DFT results

Q: What does DFT (LDA) give for GaAl2N3 (P-3m1) (+2.4% shear strain between [0001] and [1-100])?
A: The calculated band gap is 2.58 eV.
Experimentally, GaAl2N3 (alloy, P63mc) has a band gap of 4.87 eV (film, optical transmittance and reflectance).

Q: What does TPSSh give for MgTiF6 (No. 225)?
A: The calculated band gap is 5.98 eV.

Task: estimate the HSE12 result for ScRhS (F-43m).
Answer: calculated band gap 0.55 eV

Q: What does SCAN give for orthorhombic GeS (No. 62)?
A: The calculated band gap is 1.27 eV.
When it is measured, the band gap is 1.65 eV (orthorhombic, direct).

Task: estimate the DFT-HSE06 result for EuRhSi (No. 129) (remark: doubtful: it relaxed to a cell whose proportions differ from the given one's by over 8%).
Answer: calculated band gap 0.00 eV

Q: What does GW (G₀W₀@r2SCAN) give for BaCaCdAs2 (No. 36)?
A: The calculated band gap is 1.33 eV.

Q: What does GLLB-SC give for SrMg2P2 (No. 164)?
A: The calculated band gap is 2.95 eV.

Q: What does DFT-r2SCAN give for Au3In (No. 59) (-2% uniaxial deformation along [001])?
A: The calculated band gap is 0.00 eV.

Q: What does HSE12s+SOC give for Zr3HfCN3 (No. 38) (keeping the Zr3NbCN3 lattice)?
A: The calculated band gap is 0.00 eV.

Task: estimate the evGW0@PBEsol result for SrPdH4 (No. 71) (+1.5% shear, axes [001] and [100]).
Answer: calculated band gap 2.92 eV

Q: What does DFT (LDA) give for CrAu4 (No. 12) (+3% (001) biaxial strain)?
A: The calculated band gap is 0.00 eV.

Q: What does DFT-HSE06 give for NaLiBe2Sb2 (No. 164) (keeping the NaLiBe2As2 lattice)?
A: The calculated band gap is 0.00 eV.